crystal & symmetry & system & experimental value & theory & remark & result \\
\hline
Ca₂Sc₂CAs₂ & P-6m2, no. 187 & - & - & PET-MAD-S 1.6 (machine-learned potential) & without LO-TO splitting & highest zone-center phonon frequency 398 cm-1 \\
AuCuSn2 & Imm2 & -1% uniaxial strain along [010] & - & optB88-vdW & - & density of states within about 0.2 eV of the Fermi level 0.344 states/eV per atom; energy relative to the unstrained cell 0.654 meV/atom; uniaxial stress, positive in tension -1.015 GPa \\
YAlO3 & R32 & - & YAlO3 (perovskite, Pnma): formation enthalpy = -1813.4 kJ/mol, or -3.7589 eV/atom (298 K) & SevenNet-0 (machine-learned potential) & - & formation energy -3.13 eV/atom \\
La₂ZnMoO₆ & R-3, no. 148 & - & - & DFT-PBE & - & lattice constant a 5.772 Å; lattice constant c 13.53 Å; density 6.830 g/cm³; mean distance to the nearest neighbour 2.110 Å \\
PbSn4Se5 & I4/mmm & - & - & PET-OMAD-S (machine-learned potential) & - & elastic constant C44 9.44 GPa; Poisson's ratio (Hill average) 0.308; longitudinal speed of sound in a polycrystal 3.442 km/s; transverse speed of sound in a polycrystal 1.812 km/s; elastic Debye temperature 201.7 K \\
PbSn & I-4m2, no. 119 & - & - & DFT-PBEsol & - & volume 29.0 Å³/atom \\
Mo₃Pt & Pm-3m, no. 221 & - & - & DFT-PBE & - & lowest optical phonon at the zone centre (negative if imaginary) 135.4 cm⁻¹ \\
Co₃Ni₂Si₁₀ & C2/m, no. 12 & uniaxial ε_[010] = +3%, ε⊥ = 0 & - & DFT-PBE & - & density of states within about 0.4 eV of the Fermi level 0.242 states/eV per atom; uniaxial stress, positive in tension 7.828 GPa \\
ordered PbSn₀.₅Ge₀.₅ & P-4m2, no. 115 & -3% strain applied along the [110] axis & - & LAK & - & density of states within about 0.2 eV of the Fermi level 0.201 states/eV per atom; mean Fermi velocity 6.382 10⁵ m/s; energy relative to the unstrained cell 2.604 meV/atom; uniaxial stress, positive in tension -0.779 GPa \\
GeTi3O8 & P3 & - & - & DFT-PBEsol & - & density 2.058 g/cm³; mean distance to the nearest neighbour 1.776 Å; lattice constant a 5.801 Å; lattice constant c 9.532 Å; mean distance from the Ti site to its 4 nearest neighbours 1.803 Å \\
double perovskite Ba₂CoMoO₆ & - & (001) in-plane biaxial strain of +2% & unstrained Ba2CoMoO6 (Fm-3m): ordered moment = 2 μB (for Co, 4 K, neutron diffraction) & DFT-r2SCAN & - & spin polarisation near the Fermi level -100 %; largest spin moment on one atom 2.721 μB \\
ordered Hf₀.₅Zr₀.₅Se₂ & P2₁/m, no. 11 & -1% strain applied along the [100] axis & - & DFT-PBEsol & - & computed band gap 0.55 eV \\
Hg₆ZnSeTe₆ & R3m, no. 160 & - & - & Stillinger-Weber (force field) & - & shear modulus (Hill average) 16.03 GPa; Young's modulus (Hill average) 43.11 GPa; elastic constant C11 69.70 GPa; elastic constant C12 35.94 GPa; elastic constant C13 32.89 GPa; elastic constant C33 72.99 GPa \\
InTlTe & Pnma & on the lattice of AgTlTe & - & DFT-PBEsol & without LO-TO splitting & highest zone-center phonon frequency 176 cm-1 \\
LiCa2Ga & Fm-3m & - & - & DFT-PBEsol & - & density of states within about 0.2 eV of the Fermi level 0.570 states/eV per atom; mean Fermi velocity 3.342 10⁵ m/s; shear modulus (Hill average) 22.71 GPa; Young's modulus (Hill average) 54.62 GPa; elastic constant C11 50.39 GPa; elastic constant C12 20.73 GPa \\
Li4HfCO6 & C2 & at 16 GPa & - & DFT-PBEsol & - & computed band gap 4.21 eV \\
ordered Al₀.₅In₀.₅GaO₃ & R3, no. 146 & - & - & DFT-PBEsol & - & volume 10.1 Å³/atom \\
ordered Mg₀.₂₅Zn₀.₇₅O & P3m1, no. 156 & - & Mg0.25Zn0.75O (alloy, wurtzite, P63mc): band gap = 3.8 eV (film, 300 K, optical absorption) & HSE06@PBE & - & computed smallest direct gap 2.871 eV \\
Sn3Si2C3 & P3m1 & - & - & PET-OMat-S (machine-learned potential) & - & elastic constant C11 157.8 GPa; elastic constant C12 56.18 GPa; elastic constant C13 15.84 GPa; elastic constant C33 87.58 GPa; elastic constant C44 -9.68 GPa \\
technetium mononitride & Fm-3m, no. 225 & - & - & vdW-DF2 & - & volume 11.0 Å³/atom \\
TiNb & Cmmm, no. 65 & - & - & LDA (VWN) & - & computed band gap 0.00 eV \\
Mo2SSe3 & - & sheet, +3.2% uniaxial strain along a shortest lattice vector & - & DFT-PBEsol & - & energy relative to the unstrained cell 10.06 meV/atom; uniaxial stress, positive in tension 3.282 N/m \\
copper diphosphide & P2₁/c, no. 14 & +2.4% strain applied along the [010] axis & unstrained CuP2 (P21/c): volume = 16.14 Å³/atom (diffraction) & DFT-PBEsol & - & volume 15.7 Å³/atom \\
ordered InSb₀.₂₅As₀.₅P₀.₂₅ & P-42m, no. 111 & - & - & DFT-PBEsol & - & volume 29.0 Å³/atom \\